{"formula": "Cd₂MgSe₂Te", "sg": "Imm2", "xc": "HSE", "calculated bandgap energy [eV]": 1.9}
{"formula": "Ba3Ca3SeS5", "sg": "Cm", "xc": "r²SCAN", "average distance between S and its 6 nearest neighbours [angstrom]": 3.046, "average distance between Se and its 6 nearest neighbours [angstrom]": 3.104}
{"formula": "Ga3In2As4Sb", "sg": "Imm2", "xc": "r²SCAN", "lowest zone-centre optic mode frequency (negative when imaginary) [cm^-1]": 39.36}
{"formula": "CuBC4N4", "sg": "P-43m", "xc": "GGA-PBEsol", "lowest zone-centre optic mode frequency (negative when imaginary) [cm^-1]": 89.27, "⟨ε_∞⟩": 3.265, "static refractive index n(0) averaged over directions": 1.807, "Δn (n_e − n_o)": 0.000}
{"formula": "CGaV₂", "sg": "R3̄m", "xc": "GGA-PBEsol", "volume [Å^3/atom]": 12}
{"formula": "Nb₄Pd", "sg": "C2/m", "xc": "LDA", "electronic DOS in a window of about ±0.2 eV centered on the Fermi energy [states/eV per atom]": 0.893}
{"formula": "GeLaPd₂Si", "sg": "I4mm", "xc": "PBEsol+DMFT", "calculated bandgap energy [eV]": 0.0}
{"formula": "Ag5H4F", "sg": "R-3m", "xc": "mTASK", "m_h* (harmonic average over directions) [m_e]": 0.247}
{"formula": "BaMgSn2Te4", "sg": "P2/m", "xc": "GGA-PBEsol", "G_VRH [GPa]": 20.23, "isotropic Young's modulus in the Voigt–Reuss–Hill (VRH) scheme [GPa]": 52.19, "ν_H": 0.290, "polycrystalline P-wave velocity [km s⁻¹]": 3.450, "polycrystalline transverse sound velocity [km s⁻¹]": 1.876, "Debye temperature from elastic constants [K]": 194.6}
{"formula": "Bi₂Se₂Te", "sg": "Immm", "experimental value": "Bi2Se2Te (R-3m): volume = 29.43 Å³/atom (diffraction)", "xc": "r²SCAN", "volume [Å^3/atom]": 35}
{"formula": "Ga₂P₂Sr", "sg": "R3̄m", "xc": "r²SCAN", "formation energy per atom [eV per atom]": -0.8}
{"formula": "Cu₄Si₂Ti₃", "sg": "P6̄2m", "xc": "GGA-PBEsol", "C33 [GPa]": 237.3, "C44 [GPa]": 115.5, "ν_H": 0.272, "polycrystalline P-wave velocity [km s⁻¹]": 6.667, "polycrystalline transverse sound velocity [km s⁻¹]": 3.729, "Debye temperature from elastic constants [K]": 521.6}
{"formula": "Al₃CoPt₂", "sg": "P4/mmm", "xc": "r²SCAN", "electronic DOS in a window of about ±0.2 eV centered on the Fermi energy [states/eV per atom]": 0.481}
{"formula": "NTiV", "sg": "P4/nmm", "xc": "r²SCAN", "volume [Å^3/atom]": 11}
{"formula": "Ni₃RuY₂", "sg": "R3̄m", "xc": "GGA-PBEsol", "volume [Å^3/atom]": 15}
{"formula": "F₆HgInRb", "sg": "P312", "xc": "HSE", "remark": "doubtful: it includes the strain energy of another functional's geometry", "formation energy per atom [eV per atom]": -2.3}
{"formula": "CoKO₂", "sg": "P4/nmm", "case": "-2% (001) biaxial strain", "experimental value": "unstrained CoKO2 (P4/nmm): volume = 14.36 Å³/atom (diffraction)", "xc": "GGA-PBEsol", "remark": "not the ground state", "volume [Å^3/atom]": 14}
{"formula": "Ge₃Pb₂Si", "sg": "Cm", "case": "6 GPa", "xc": "GGA-PBEsol", "electronic DOS in a window of about ±0.2 eV centered on the Fermi energy [states/eV per atom]": 0.084}
{"formula": "Ca₂Ni₂Zn", "sg": "Immm", "xc": "OFR2", "electronic DOS in a window of about ±0.2 eV centered on the Fermi energy [states/eV per atom]": 0.513}
{"formula": "CaCl₂Cs₂I₂", "sg": "I4/mmm", "case": "ε = +3% along [100], all other strain components zero", "xc": "GGA-PBEsol", "lowest zone-centre optic mode frequency (negative when imaginary) [cm^-1]": 28.16, "⟨ε_∞⟩": 3.059, "static refractive index n(0) averaged over directions": 1.749}
{"formula": "Br₃CaCl₃MgTl₂", "sg": "P1", "xc": "r²SCAN", "remark": "doubtful: the cells may differ in a second way, such as a distortion that only some of them made, so their differences needn't come from the stated change", "⟨ε_∞⟩": 3.593}
{"formula": "Cd₅SSe₂Te₂", "sg": "R3m", "xc": "HSE", "electronic DOS in a window of about ±0.2 eV centered on the Fermi energy [states/eV per atom]": 0.117}
{"formula": "As₃Ga₄InSb₂", "sg": "R3m", "xc": "PET-OMat-S (machine-learned potential)", "bulk modulus B [GPa]": 48}
{"formula": "Ru5Ni", "sg": "P-6m2", "case": "+1.2% uniaxial strain along [1-100]", "xc": "HSE", "electronic DOS in a window of about ±0.2 eV centered on the Fermi energy [states/eV per atom]": 0.675, "strain energy per atom [meV/atom]": 2.681, "uniaxial tensile stress (negative in compression) [GPa]": 5.640}
{"formula": "As₂Sn₂Te₅", "sg": "P3̄m1", "case": "+2% biaxial strain in (0001), no Poisson relaxation", "xc": "r2SCAN+rVV10", "strain energy per atom [meV/atom]": 7.869, "average in-plane stress (tensile positive) [GPa]": 2.026}
{"formula": "Cr₂NbTa₃", "sg": "P4/mmm", "case": "fixed Ta₃NbMo₂ cell", "xc": "HISS", "remark": "without LO-TO splitting", "maximum zone-center phonon frequency (no LO-TO splitting) [cm^-1]": 296}
{"formula": "CuIrTa", "sg": "Cmcm", "xc": "HSE", "calculated bandgap energy [eV]": 0.0}
{"formula": "In3GaO6", "sg": "R3", "xc": "HSE", "calculated bandgap energy [eV]": 3.0}
{"formula": "CaCrOTe", "sg": "Pmn2₁", "xc": "HISS", "remark": "doubtful: it relaxed to a cell whose proportions differ from the given one's by over 8%", "max. atomic spin moment m_s [μ_B]": 3.098}
{"formula": "CrIn₂O₈Sb", "sg": "Cmmm", "xc": "HSE", "calculated bandgap energy [eV]": 1.6}
{"formula": "LiNaO₄Se", "sg": "I4̄", "xc": "TASK", "calculated bandgap energy [eV]": 6.5}
{"formula": "C₆VZr₅", "sg": "P3̄m1", "xc": "HSE", "electronic DOS in a window of about ±0.4 eV centered on the Fermi energy [states/eV per atom]": 0.192}